DFT results

At the SevenNet-l3i5+D3(BJ) (machine-learned potential) level, Ga2Al5P7 [R3m] shows an elastic stiffness coefficient c44 of 36.19 GPa, a Hill-averaged Poisson ratio of 0.302, a Vickers hardness (empirical model) of 6.257 GPa, a longitudinal sound speed in the polycrystalline material of 7.105 km/s, a S-wave velocity of the polycrystalline material of 3.787 km/s and a θ_D from elastic constants of 462.8 K.
According to HSE06, Sr3GeO5 [P-43m] has a computed min. direct gap of 3.857 eV.
According to HSE06, BiAg6Au2 [Immm] (remark: doubtful) has a DOS within ~0.2 eV of E_F of 0.219 states/eV per atom.
At the HSE06+D3 level, HgF [I4/mmm] (at 1 GPa) (remark: without LO-TO splitting) shows a top zone-centre optical mode of 352 cm-1.
At the r2SCAN level, LaPdSn4 [Cmcm] shows a crystal density of 7.723 g cm⁻³, a ⟨d_NN⟩ of 2.887 Å, a unit cell dimension a of 4.424 Å, a unit-cell parameter b of 21.32 Å, a c-axis lattice parameter of 6.568 Å and a ⟨d_NN⟩ (La site, 17-fold coordination) of 3.753 Å.
At the HSE06+D3(BJ) level, C22H12S2 [P2_1] (at 4 GPa) shows an electron band mass of 1.36 m_0.
At the HSE06 level, Rh5Os4 [I4/mmm] shows a DOS within ~0.2 eV of E_F of 0.608 states/eV per atom.
According to MACE-MPA-0 (machine-learned potential), Zn2HgS2Se [P3m1] has a formation energy of -0.53 eV/atom.
According to HSE06, Zn2PbMg3S6 [P1] (remark: doubtful: it includes the strain energy of another functional's geometry) has a formation energy of -1.10 eV/atom.
According to HSE06+D3, CO2-III [Cmce] (remark: doubtful: two programs disagree under rVV10) has a unit cell dimension a of 5.581 Å and a unit-cell parameter b of 4.972 Å.
At the rev-vdW-DF2 level, Bi2Ag3Na3 [R-3m] (remark: doubtful: it includes the strain energy of another functional's geometry) shows a formation energy of -0.19 eV/atom.
According to MGGAC, Fe2LaGe [P6_3/mmc] has a DOS within ~0.2 eV of E_F of 0.743 states/eV per atom, a spin polarisation near the Fermi level of -41.84 % and a highest spin moment of any atom of 2.435 μ_B.
According to PBEsol, CrTiHf2N4 [Pmm2] has a formation energy of -1.60 eV/atom.
At the r2SCAN+rVV10 level, Cu3Rh5 [Cmmm] shows a V/N of 12.9 Å³ per atom.
At the HSE06 level, NiPt5As [P4/mmm] (remark: doubtful: it includes the strain energy of another functional's geometry) shows a formation energy of -0.34 eV/atom.
According to r2SCAN, Ti2In3 [P4/m] has a unit cell dimension a of 6.765 Å, a c-axis lattice parameter of 4.313 Å, a crystal density of 7.407 g cm⁻³ and a ⟨d_NN⟩ of 2.903 Å.
At the r2SCAN level, ZrSiS [P4/nmm] (ε_biax = -3% in the (110) plane) shows a lattice strain Δd/d_0 of the (110) planes of 1.369 %.
At the r2SCAN+D3(BJ) level, C6H5IN2 [P-1] shows a crystal density of 2.080 g cm⁻³, a ⟨d_NN⟩ of 1.202 Å, a unit cell dimension a of 6.091 Å, a unit-cell parameter b of 7.406 Å, a c-axis lattice parameter of 9.187 Å and an average distance from the I site to its first coordination shell of 2.376 Å.
According to PBEsol+DMFT, Ga2Ni4FeMn [P4/mmm] (+1% uniaxial strain parallel to [001]) has a largest long-lived d-shell local moment in the paramagnetic state of 3.501 μ_B and a max. instantaneous d moment of 3.660 μ_B.
According to MACE-MPA-0 (machine-learned potential), Bi2TiSb [Cmc2_1] has a formation energy of -0.11 eV/atom.
According to PBEsol, NiCo2W [P4/mmm] has an elastic stiffness coefficient c33 of 435.2 GPa, an elastic stiffness coefficient c44 of 186.4 GPa, a Hill-averaged Poisson ratio of 0.286, a longitudinal sound speed in the polycrystalline material of 6.110 km/s, a S-wave velocity of the polycrystalline material of 3.346 km/s and a θ_D from elastic constants of 495.2 K.
At the HSE06+D3 level, C4O2Se4 [P2_1/c] (at 6 GPa) shows a computed VBM–CBM gap of 3.07 eV.
At the HSE06 level, NbZr3Sb2As2 [P-6m2] shows a computed VBM–CBM gap of 0.00 eV.
According to MACE-MPA-0 (machine-learned potential), Bi2Ti3Sb [Cmcm] has a VRH shear modulus G of 50.86 GPa, a Young's modulus (Voigt–Reuss–Hill average) of 125.8 GPa, a Hill-averaged Poisson ratio of 0.236, a longitudinal sound speed in the polycrystalline material of 4.102 km/s, a S-wave velocity of the polycrystalline material of 2.410 km/s and a θ_D from elastic constants of 285.6 K.
At the SOGGA level, Ni7Pt3Fe2 [C2/m] shows a DOS within ~0.4 eV of E_F of 1.118 states/eV per atom, a spin polarisation near the Fermi level of -47.79 % and a highest spin moment of any atom of 2.981 μ_B.
According to r2SCAN, tetragonal beta-Bi2O3 (remark: doubtful) has a direction-averaged hole mass m_h (harmonic mean) of 2.362 m_0.
At the PBEsol level, Pd5Si [C2/m] shows a formation energy of -0.38 eV/atom.
According to SevenNet-l3i5 (machine-learned potential), ordered K0.5Na0.5NbO3 [Amm2] has a V/N of 13.4 Å³ per atom.
In the lab, InGaS3 (P61) at ambient pressure shows a band gap of 2.73 eV (imaging spectroscopic ellipsometry). According to HSE06, InGaS3 [P61] (at 4.5 GPa) has a computed VBM–CBM gap of 3.41 eV.
According to PBEsol, NaSeO4 [P-1] has a formation energy of -0.93 eV/atom.
At the rev-vdW-DF2 level, HgCN2 [P2_1/c] (ε_biax = -1.5% in the (001) plane) shows a median optical transition energy of 5.866 eV, a strain-induced change in total energy of 1.784 meV per atom and a mean in-plane stress σ_∥ (positive = tensile) of -1.155 GPa.
According to LDA, MnCuRbTe2 [I-4m2] (+2.4% uniaxial strain parallel to [001]) has a highest spin moment of any atom of 4.008 μ_B.